| formula | space group | theory | volume [A^3/atom] | measured |
|---|---|---|---|---|
| ScAl3C3 | R3m | r²SCAN+rVV10 | 11.6 | ScAl3C3 (P63/mmc): volume 11.68 Å³/atom (diffraction) |
| tetragonal Rb7Au3O2 | I4/mmm | r²SCAN+rVV10 | 34.1 | - |
| orthorhombic BaIrB | Cmce | r²SCAN | 21.6 | - |
| tetragonal LiPtCu6 | P4/mmm | r²SCAN | 11.9 | - |
| rhombohedral Lu3AlO6 | R-3 | r²SCAN | 12.4 | - |
| orthorhombic YFeRuB2 | Fdd2 | r²SCAN | 13.3 | - |
| monoclinic NaAsSe2 | Pm | r²SCAN | 25.7 | NaAsSe2 (Pc): volume 25.47 Å³/atom (100 K, diffraction) |
| orthorhombic CdBr2·H2O | Pnma | r²SCAN+rVV10 | 18.6 | - |
| YRh2Ge2 | I4/mmm | r²SCAN | 17.4 | volume 17.18 Å³/atom (diffraction) |
| rhombohedral Li5Ru2Al4 | R-3m | r²SCAN | 14.4 | - |
| Cu4TiTe4 | P-43m | HSE | 24.3 | - |
| monoclinic BiNbO4 | C2/c | r²SCAN | 13.9 | BiNbO4 (P-1): volume 13.55 Å³/atom (diffraction) |